## orthorhombic FeTa<sub>5</sub> (Cmmm)
PBEsol results
volume: 16.4 Å3/atom

## RuPd3Ir2Si3 (Cm)
HSE12s+SOC results
remark: doubtful: it includes the strain energy of another functional's geometry
E − E(Amm2 ordering): 0.046 meV/atom

## tetragonal Sn<sub>2</sub>Ca<sub>3</sub>O<sub>7</sub> (I4/mmm)
PBEsol results
volume: 13.3 Å3/atom

## tetragonal ReTa<sub>4</sub> (I4/m), at 15 GPa
PBEsol results
DOS near E<sub>F</sub> (about ±0.2 eV): 0.739 states/eV per atom

## monoclinic ZnCu<sub>2</sub>SiSe<sub>2</sub>Te<sub>2</sub> (C2)
LDA results
electron band mass: 0.07 m_0

## Tl2GeSe3 (P-1)
HSE06 results
calculated minimum vertical band gap: 1.660 eV
lab value: band gap = 1.7 eV (triclinic)

## rhombohedral CdHgSTe (R3m)
PBEsol results
volume: 29.6 Å3/atom

## hexagonal TiW<sub>2</sub>O<sub>6</sub> (P-6m2)
optB86b-vdW results
remark: doubtful: it includes the strain energy of another functional's geometry
E<sub>f</sub>: -2.28 eV/atom

## tetragonal Ag<sub>2</sub>RbCsBr<sub>6</sub> (P4/mmm), P4/mmm order with 67% unlike pairs
HSE06 results
calculated bandgap: 0.00 eV

## orthorhombic PtZrSi (Pnma), +3.6% uniaxial strain along [100]
MACE-MPA-0 (machine-learned potential) results
volume: 16.8 Å3/atom
lab value: unstrained PtZrSi (Pnma): volume = 16.17 Å³/atom (295 K, diffraction)

## Fe7Cr6 (R-3m), +1% biaxial strain in the (0001) plane
PBEsol results
remark: doubtful
lattice strain Δd/d<sub>0</sub> of the (0001) planes: -0.600 %

## Ta2W3C2N3 (P3m1)
LAK results
DOS near E<sub>F</sub> (about ±0.2 eV): 0.185 states/eV per atom

## hexagonal chromium(II) sulfide (P6<sub>3</sub>/mmc), +1.2% biaxial strain in the (0001) plane
PBEsol+DMFT results
calculated bandgap: 0.00 eV

## triclinic Ta<sub>4</sub>WCrZr<sub>2</sub>C<sub>8</sub> (P-1), -3% biaxial strain in the (001) plane
r2SCAN results
calculated bandgap: 0.00 eV

## tetragonal Al<sub>4</sub>NiCoIr<sub>2</sub> (P4mm)
PBEsol results
E<sub>f</sub>: -0.78 eV/atom

## triclinic C<sub>3</sub>H<sub>5</sub>N<sub>9</sub> (P-1), at 4.5 GPa
r2SCAN+D3(BJ) results
volume: 8.1 Å3/atom
lab value: C3H5N9 (P-1) at ambient pressure: volume = 9.92 Å³/atom (150 K, diffraction)

## tetragonal NiCo<sub>5</sub>Fe<sub>2</sub> (I4/mmm), -1% uniaxial strain along [001]
HSE06 results
remark: doubtful: the cells may be in different spin or electronic states, so their differences needn't come from the stated change
DOS near E<sub>F</sub> (about ±0.2 eV): 0.431 states/eV per atom
DOS spin polarization near E<sub>F</sub>: -49.04 %
largest on-site spin moment: 3.202 μ_B

## silver, -1.5% biaxial strain in the (110) plane
PBEsol results
remark: doubtful
strain energy: 4.149 meV/atom

## rhombohedral CaSbO<sub>3</sub> (R-3)
HSE06 results
threshold energy for strong absorption (10 per micrometer): 3.126 eV
reflectance R at λ = 589 nm: 16.02 %
real part of the complex refractive index at 589 nm: 2.335
optical extinction coefficient at a wavelength of 589 nm: 0.000
real part of the complex refractive index at 193 nm: 2.214
optical extinction coefficient at a wavelength of 193 nm: 0.862

## Hg2Be5S7 (I-4m2)
r2SCAN results
volume: 17.2 Å3/atom

## rhombohedral AlGdH<sub>6</sub> (R-3m)
TASK results
net magnetic moment μ: 0.88 Bohr magnetons per atom

## trigonal Al<sub>3</sub>In<sub>3</sub>P<sub>4</sub>As<sub>2</sub> (P3m1), +1% biaxial strain in the (0001) plane
GFN1-xTB (tight binding) results
volume: 24.0 Å3/atom

## rhodium, +2.4% uniaxial strain along [111], other dimensions held
TM results
DOS near E<sub>F</sub> (about ±0.2 eV): 1.381 states/eV per atom
average band velocity magnitude at E<sub>F</sub>: 5.781 10⁵ m/s
strain energy: 13.34 meV/atom
applied uniaxial stress (σ > 0 for tension): 12.57 GPa

## Mo2Co5Ir (Amm2)
r2SCAN results
remark: doubtful: it includes the strain energy of another functional's geometry
E<sub>f</sub>: 0.02 eV/atom